In experiments on unstrained ScN (Fm-3m), the band gap is 0.9 eV. Calculations on ScN (P63mc) (on the lattice of GaN) with HSE03 yield a calculated band gap Eg of 3.87 eV.
With PBE, we obtain for CrTaO4 (Cmmm) (-3% biaxial strain in the (001) plane) a distance from Ta to its farthest first-shell neighbor of 2.011 Å and a strain perpendicular to the (001) plane of 1.959 %.
Calculations on ZrN (P63/mmc) (on the lattice of NbN) with PBEsol yield an average nearest-neighbor distance of 2.193 Å and a mean Zr-site bond distance (CN = 6) of 2.193 Å.
Calculations on Cs2Ba2Cl3Br3 (Pmm2) with optB88-vdW yield an average electron effective mass of 0.43 m_e.
With PBE, we obtain for Pb3STe2 (I4/mmm, #139) (-2.4% uniaxial strain along [001]) an energy difference ΔE with respect to the unstrained lattice of 7.065 meV per atom and a σ_uniaxial (tensile > 0) of -2.996 GPa.
With LDA, we obtain for MoSiC2 (P3m1, #156) (+4.5% biaxial strain in the (11-20) plane, other dimensions held) a density of states N(E) averaged over approximately EF ± 0.4 eV of 0.473 states/eV per atom.
With PBE, we obtain for a 2D slab of GaS a calculated band gap Eg of 2.21 eV.
Calculations on Cd4Mg2SeTe5 (Pmm2, #25) with PET-MAD-S 1.6 (machine-learned potential) yield a volume of 33.6 Å³ per atom.
With r²SCAN+D3(BJ), we obtain for InB5N3P3 (P3m1, #156) a formation energy per atom of -0.29 eV/atom.
Calculations on Ni3O4 spinel with LDA yield a density of states N(E) averaged over approximately EF ± 0.4 eV of 0.624 states/eV per atom.
As measured, unstrained SiC (3-layer polytype, F-43m) has a highest zone-centre phonon of 795 cm⁻¹ (Raman). Calculations on wurtzite SiC (+2% biaxial strain in the (11-20) plane) with LDA (remark: without LO-TO splitting) yield a maximum zone-center phonon frequency (no LO-TO splitting) of 807 1/cm.
With PBE, we obtain for NiCo3Si8 (Pm-3m, #221) (remark: doubtful) a density of states N(E) averaged over approximately EF ± 0.4 eV of 0.301 states/eV per atom.
With r2SCAN, we obtain for Cu4Ni (R-3m, #166) a density of states N(E) averaged over approximately EF ± 0.2 eV of 0.451 states/eV per atom.
Calculations on Sr2NbRuO6 (I4/m) with PBEsol yield a max. atomic spin moment ms of 0.744 μB.
Calculations on ZrCaO3 (Cm, #8) (-0.8% biaxial strain in the (010) plane) with rigid-ion Morse (force field) (remark: doubtful: it relaxed to a cell whose proportions differ from the given one's by over 8%) yield an energy difference ΔE with respect to the unstrained lattice of 1.174 meV per atom and an average in-plane stress (tensile positive) of -1.767 GPa.
In experiments on unstrained PbS (rocksalt, Fm-3m), the smallest direct gap is 0.41 eV (300 K). Calculations on galena (PbS) (+1% biaxial strain in the (001) plane, other dimensions held) with HSE06@PBE yield a calculated min. direct gap of 0.931 eV.
As measured, AgZn (Pm-3m) has a volume of 15.72 Å³/atom (diffraction). With revPBE, we obtain for beta′-AgZn (Pm-3m) a volume of 16.5 Å³ per atom.
Calculations on ScCs3Cl6 (Fm-3m, #225) with r2SCAN (remark: doubtful) yield an average electron effective mass of 2.20 m_e.
In experiments on unstrained NiO (Fm-3m), the volume is 9.08 Å³/atom (diffraction). With r2SCAN, we obtain for NiO (P4_2/mmc, #131) (-1% uniaxial strain along [100]) a volume of 9.6 Å³ per atom.
As measured, InZnGaO4 (phase not stated) has a band gap of 3.4 eV. Calculations on InZnGaO4 (R3m, #160) with PBE0 yield a calculated band gap Eg of 3.68 eV.
With HSE06, we obtain for MnBaO3 (R3m, #160) (+3% biaxial strain in the (0001) plane) a calculated band gap Eg of 3.15 eV.
Calculations on B3AlAs2Bi2 (Cm, #8) with PBE yield a volume of 19.6 Å³ per atom.
Measurements on unstrained BaTiO3 (cubic perovskite, Pm-3m) find a density of 6 g/cm³. Calculations on cubic BaTiO3 (Pm-3m) (-3.6% uniaxial strain along [110]) with r2SCAN yield a theoretical density of 6.196 g cm⁻³, an average nearest-neighbor distance of 2.129 Å, a shortest bond length from Ba to its first coordination sphere of 2.723 Å, a distance from Ba to its farthest first-shell neighbor of 2.840 Å and a strain averaged over the two transverse directions of 0.874 %.
Calculations on β-Ga2O3 (+3% biaxial strain in the (100) plane, other dimensions held) with PET-OMat-S (machine-learned potential) yield an energy difference ΔE with respect to the unstrained lattice of 20.46 meV per atom and an average in-plane stress (tensile positive) of 9.239 GPa.
Calculations on VCoSr2O6 (P4/mmm, #123) (at 4 GPa) with MACE-MPA-0 (machine-learned potential) yield a volume of 11.5 Å³ per atom.
Calculations on SnTi2Ba3O9 (Pmm2, #25) (+0.8% uniaxial strain along [100]) with rigid-ion Morse (force field) (remark: doubtful) yield an energy difference ΔE with respect to the unstrained lattice of 0.420 meV per atom and a σ_uniaxial (tensile > 0) of 1.256 GPa.
Calculations on Ni2MnCo2Fe5 (P4/mmm, #123) with PBEsol yield a magnetic moment per atom of 1.88 μ_B/atom.
Calculations on PI3 (R-3, #148) (-0.5% uniaxial strain along [1-100]) with MACE-MPA-0+D3(BJ) (machine-learned potential) (remark: doubtful: it relaxed to a cell whose proportions differ from the given one's by over 8%) yield a volume of 33.0 Å³ per atom.
With WC, we obtain for K2LiSb (Cmcm) a calculated band gap Eg of 0.78 eV.
Calculations on NiLiO6Cl (P312, #149) (+2% biaxial strain in the (11-20) plane, other dimensions held) with PET-MAD-S 1.6 (machine-learned potential) yield an energy difference ΔE with respect to the unstrained lattice of 5.047 meV per atom and an average in-plane stress (tensile positive) of 4.037 GPa.
Calculations on TiBa2Te4 (I4/mmm, #139) with PBEsol yield a formation energy per atom of -1.22 eV/atom.
Calculations on Zr8O13 (R-3, #148) with MACE-MPA-0 (machine-learned potential) (remark: without LO-TO splitting) yield a maximum zone-center phonon frequency (no LO-TO splitting) of 592 1/cm.